First-principles data

trigonal KRhTe2 [P-3m1] by PET-MAD-S 1.6 (machine-learned potential) -> C44 22.26 GPa, Poisson's ratio νH in the Hill approximation 0.276, speed of sound (longitudinal, polycrystalline) 3.579 km/s, transverse sound velocity vt of the polycrystalline aggregate 1.990 km/s, Debye temperature from elastic constants 217.3 K
tetragonal LiSr2NTe [P4/mmm] by DFT (PBEsol) -> C44 38.42 GPa, Poisson's ratio νH in the Hill approximation 0.200, speed of sound (longitudinal, polycrystalline) 4.635 km/s, transverse sound velocity vt of the polycrystalline aggregate 2.839 km/s, Debye temperature from elastic constants 328.0 K
tetragonal ScTiCu4Al2 [P4/mmm] by PET-OMat-S (machine-learned potential) -> C44 81.22 GPa, Poisson's ratio νH in the Hill approximation 0.305, speed of sound (longitudinal, polycrystalline) 5.692 km/s, transverse sound velocity vt of the polycrystalline aggregate 3.015 km/s, Debye temperature from elastic constants 413.9 K
Ag5Si [P-62m] by SevenNet-l3i5 (machine-learned potential) -> C44 4.04 GPa, Poisson's ratio νH in the Hill approximation 0.454, speed of sound (longitudinal, polycrystalline) 3.393 km/s, transverse sound velocity vt of the polycrystalline aggregate 0.981 km/s, Debye temperature from elastic constants 128.3 K
tetragonal SrCdIn2Ge [I4mm] by SevenNet-l3i5 (machine-learned potential) (remark: doubtful: it relaxed to a cell whose proportions differ from the given one's by over 8%) -> C44 4.13 GPa, Poisson's ratio νH in the Hill approximation 0.418, speed of sound (longitudinal, polycrystalline) 2.606 km/s, transverse sound velocity vt of the polycrystalline aggregate 0.979 km/s, Debye temperature from elastic constants 109.7 K
rhombohedral NiGeO3 [R3c] by DFT (PBEsol) (remark: not the ground state) -> C44 109.6 GPa, maximum spin magnetic moment on a single atom 1.554 Bohr magnetons, Poisson's ratio νH in the Hill approximation 0.285, speed of sound (longitudinal, polycrystalline) 7.532 km/s, transverse sound velocity vt of the polycrystalline aggregate 4.130 km/s, Debye temperature from elastic constants 649.6 K
tetragonal HfNiGa [I4mm] by MACE-MPA-0 (machine-learned potential) -> C44 72.90 GPa, Poisson's ratio νH in the Hill approximation 0.324, speed of sound (longitudinal, polycrystalline) 4.277 km/s, transverse sound velocity vt of the polycrystalline aggregate 2.180 km/s, Debye temperature from elastic constants 291.6 K
tetragonal KCd2GaSe4 [I-4] by PET-OMat-S (machine-learned potential) -> C44 6.39 GPa, Poisson's ratio νH in the Hill approximation 0.400
NbRhPtZn [I-4m2] by SevenNet-0 (machine-learned potential) -> C44 34.86 GPa, Poisson's ratio νH in the Hill approximation 0.430
cubic SrLaAuGa [F-43m] by hybrid DFT (HSE06) -> C44 28.03 GPa, Poisson's ratio νH in the Hill approximation 0.306, speed of sound (longitudinal, polycrystalline) 3.244 km/s, transverse sound velocity vt of the polycrystalline aggregate 1.715 km/s, Debye temperature from elastic constants 188.2 K
rhombohedral LaPt2Si [R-3m] by PET-OMAD-S (machine-learned potential) -> C44 15.40 GPa, Poisson's ratio νH in the Hill approximation 0.395, speed of sound (longitudinal, polycrystalline) 3.686 km/s, transverse sound velocity vt of the polycrystalline aggregate 1.537 km/s, Debye temperature from elastic constants 190.8 K [experimental value: LaPt2Si (Cmcm): Debye temperature = 225 K (polycrystal, calorimetric, low-temperature specific heat)]
hexagonal YRh2Zn3 [P6/mmm] by SevenNet-l3i5 (machine-learned potential) -> C44 51.72 GPa, Poisson's ratio νH in the Hill approximation 0.375, speed of sound (longitudinal, polycrystalline) 4.665 km/s, transverse sound velocity vt of the polycrystalline aggregate 2.087 km/s, Debye temperature from elastic constants 271.2 K
tetragonal Ca4AgZn [P4/mmm] by PET-OMat-S (machine-learned potential) -> C44 16.32 GPa, Poisson's ratio νH in the Hill approximation 0.258, speed of sound (longitudinal, polycrystalline) 3.796 km/s, transverse sound velocity vt of the polycrystalline aggregate 2.167 km/s, Debye temperature from elastic constants 228.7 K
tetragonal BaNiRhP2 [I-4m2] by MACE-MPA-0 (machine-learned potential) -> C44 32.72 GPa, Poisson's ratio νH in the Hill approximation 0.285, speed of sound (longitudinal, polycrystalline) 4.313 km/s, transverse sound velocity vt of the polycrystalline aggregate 2.366 km/s, Debye temperature from elastic constants 291.0 K
La6MoS12 [R-3] by PET-OMAD-S (machine-learned potential) -> C44 10.34 GPa, Poisson's ratio νH in the Hill approximation 0.354, speed of sound (longitudinal, polycrystalline) 3.480 km/s, transverse sound velocity vt of the polycrystalline aggregate 1.653 km/s, Debye temperature from elastic constants 188.3 K
CdAgPt2In2 [P-4m2] by PET-OMAD-S (machine-learned potential) -> C44 10.17 GPa, Poisson's ratio νH in the Hill approximation 0.449, speed of sound (longitudinal, polycrystalline) 3.236 km/s, transverse sound velocity vt of the polycrystalline aggregate 0.982 km/s, Debye temperature from elastic constants 120.9 K
tetragonal Nb4Co [I4/m] by PET-OMat-S (machine-learned potential) -> C44 24.50 GPa, Poisson's ratio νH in the Hill approximation 0.411, speed of sound (longitudinal, polycrystalline) 5.151 km/s, transverse sound velocity vt of the polycrystalline aggregate 2.000 km/s, Debye temperature from elastic constants 263.3 K
tetragonal Y2CoPtC [P4/mmm] by PET-OMat-S (machine-learned potential) -> C44 30.01 GPa, Poisson's ratio νH in the Hill approximation 0.308, speed of sound (longitudinal, polycrystalline) 4.784 km/s, transverse sound velocity vt of the polycrystalline aggregate 2.517 km/s, Debye temperature from elastic constants 321.5 K
MoGeSi [I4mm] by PET-OMAD-S (machine-learned potential) -> C44 142.5 GPa, Poisson's ratio νH in the Hill approximation 0.196, speed of sound (longitudinal, polycrystalline) 6.952 km/s, transverse sound velocity vt of the polycrystalline aggregate 4.276 km/s, Debye temperature from elastic constants 582.4 K
trigonal BaLaAg2Sb2 [P-3m1] by PET-MAD-S 1.6 (machine-learned potential) -> C44 26.20 GPa, Poisson's ratio νH in the Hill approximation 0.281, speed of sound (longitudinal, polycrystalline) 3.415 km/s, transverse sound velocity vt of the polycrystalline aggregate 1.886 km/s, Debye temperature from elastic constants 202.5 K
tetragonal CuAlSiSe4 [I-4] by PET-OMat-S (machine-learned potential) -> C44 35.53 GPa, Poisson's ratio νH in the Hill approximation 0.228, speed of sound (longitudinal, polycrystalline) 4.184 km/s, transverse sound velocity vt of the polycrystalline aggregate 2.484 km/s, Debye temperature from elastic constants 286.8 K
tetragonal CsKPdH2 [I4mm] by PET-MAD-S 1.6 (machine-learned potential) -> C44 3.75 GPa, Poisson's ratio νH in the Hill approximation 0.299, speed of sound (longitudinal, polycrystalline) 2.557 km/s, transverse sound velocity vt of the polycrystalline aggregate 1.369 km/s, Debye temperature from elastic constants 158.1 K
rhombohedral ZnCd4S2Te3 [R3m] by MACE-MPA-0 (machine-learned potential) -> C44 12.31 GPa, Poisson's ratio νH in the Hill approximation 0.339, speed of sound (longitudinal, polycrystalline) 3.422 km/s, transverse sound velocity vt of the polycrystalline aggregate 1.691 km/s, Debye temperature from elastic constants 179.9 K
cubic ZrPdAgSn [F-43m] by hybrid DFT (HSE06) -> C44 65.67 GPa, Poisson's ratio νH in the Hill approximation 0.415